Calculated properties

crystal & space group & functional & result & expt. \\
\hline
Th2PaO6 & P-3m1 & HSE06 & calculated band gap 1.41 eV & - \\
triclinic CdSeSO7 & P-1 & r2SCAN & net magnetic moment 0.00 μB/atom & - \\
tetragonal MnO2 & I4_1/amd & r2SCAN & volume 10.1 Å³/atom & MnO2 (P42/mnm): volume 9.25 Å³/atom (diffraction) \\
cubic MgZrCu2 & Fm-3m & r2SCAN & density 6.30 g/cm³; energy above competing phases -32 meV/atom; cohesive energy 3.98 eV/atom; states at Fermi level 0.39 per eV per atom & - \\